First-principles data

As measured, bulk Y2O3 (Ia-3) has a band gap of 5.5 eV.
Task: estimate the HSE06@PBE result for a hexagonal yttrium(III) oxide(0001) slab [#164] (11.8 Å thick).
Answer: computed smallest direct gap 5.828 eV

Task: estimate the GGA-PBEsol result for a hcp nickel(10-10) slab (10.6 Å thick).
Answer: mean distance to the nearest neighbour 2.408 Å, distance between the film's outermost nuclei 8.959 Å and shortest distance between two atoms 2.378 Å

Task: estimate the HSE06@PBE result for a wurtzite boron phosphide(10-10) slab (11.0 Å thick).
Answer: ionization potential 5.38 eV

Q: What does GGA-PBE give for a body-centered cubic metallic lithium(110) slab (7.3 Å thick)?
A: The surface energy is 0.48 J/m².

Task: estimate the PET-OMAD-S (machine-learned potential) result for an AlNZr2(10-10) slab [#194] (14.0 Å thick).
Answer: surface energy 2.17 J/m²

Task: estimate the GGA-PBEsol result for a CoMnNi(11-20) slab [#156] (3.6 Å thick).
Answer: mean distance to the nearest neighbour 2.360 Å, distance between the film's outermost nuclei 3.054 Å and shortest distance between two atoms 2.225 Å

Task: estimate the GGA-PBEsol result for a CoCuSi2(100) slab [#31] (5.1 Å thick).
Answer: density of states within about 0.2 eV of the Fermi level 0.482 states/eV per atom

Q: What does PET-OMat-S (machine-learned potential) give for Ag3AuBiPb3 [#25]?
A: The volume is 25.6 Å³ per atom.

As measured, Al (Fm-3m) has a plasma energy of 12.5 eV (Drude fit to optical data) and a product of resistivity and mean free path of 7.6 10⁻¹⁶ Ω m² (single crystal, by Fuchs' model, residual resistivity against thickness).
Q: What does GGA-PBE give for Al [C2/m]?
A: The density of states within about 0.4 eV of the Fermi level is 0.406 states/eV per atom, the Drude plasma energy (mean over directions) is 12.41 eV and the resistivity times mean free path, ρλ (mean over directions) is 5.066 10⁻¹⁶ Ω m².

Task: estimate the SevenNet-0 (machine-learned potential) result for a tellurium-for-sulfur substitution in ZrS (zirconium monosulfide) [#129] (1 in every 16 substituted).
Answer: substitution energy 1.58 eV

When bulk Nb (Im-3m) is measured, the band gap is 0 eV (a metal, no gap).
Task: estimate the rev-vdW-DF2 result for the (111) facet of Nb (niobium metal) (5.7 Å thick).
Answer: computed band gap 0.00 eV

Q: What does PET-MAD-S 1.6 (machine-learned potential) give for a neutral vacant tin site in BiSbSe4Sn [#160] (28-site supercell, all Δμ = 0 relative to the elemental phases) (remark: doubtful: it includes the strain energy of another functional's geometry)?
A: The formation energy is 1.62 eV.

Q: What does GGA-PBE give for a CrMo2(110) slab [#139] (4.3 Å thick) (remark: doubtful)?
A: The density of states within about 0.2 eV of the Fermi level is 1.128 states/eV per atom.

Task: estimate the r²SCAN result for a NiSi3TiZr(010) slab [#38] (3.7 Å thick).
Answer: work function 4.23 eV

Q: What does GGA-PBEsol give for a zirconium-for-titanium substitution in O4SnTi [#65] (1 in every 4 substituted)?
A: The substitution energy is -0.95 eV.

Q: What does GGA-PBEsol give for Al3C2InO2 [#156]?
A: The density of states within about 0.4 eV of the Fermi level is 0.100 states/eV per atom.

Task: estimate the PET-MAD-S 1.6 (machine-learned potential) result for HgS2Zn [#156].
Answer: lowest optical phonon at the zone centre (negative if imaginary) 37.54 cm⁻¹

Q: What does GGA-PBEsol give for a NiSi2Zr(100) slab [#31] (5.8 Å thick)?
A: The work function is 4.19 eV.

Q: What does EAM (force field) give for CoCu4 [#12]?
A: The bulk modulus is 132 GPa.

Task: estimate the GGA-PBE result for a gallium-for-silicon substitution in tetragonal tungsten disilicide [#139] (1 in every 18 substituted) (remark: doubtful).
Answer: density of states within about 0.4 eV of the Fermi level 0.175 states/eV per atom

Task: estimate the r²SCAN result for the (111) surface of NiSi2 [Fm-3m] (9.3 Å film).
Answer: density of states at the Fermi level 0.216 states/eV per atom

Task: estimate the r²SCAN result for the (11-20) surface of Ce2NAs [R-3m] (5.6 Å film).
Answer: work function 2.93 eV

Experimentally, ZrO2 (phase not stated) has an electron affinity of 2.5 eV.
Task: estimate the SCAN result for an anatase-type zirconium oxide(001) slab [#141] (10.7 Å thick).
Answer: electron affinity 2.50 eV

Q: What does rSCAN give for a neutral vacant nitrogen site (site 1 of 2) in BN (boron nitride) [#187] (48-atom host supercell)?
A: The net spin moment of the cell is 1 μB and the largest spin moment on one atom is 0.106 μB.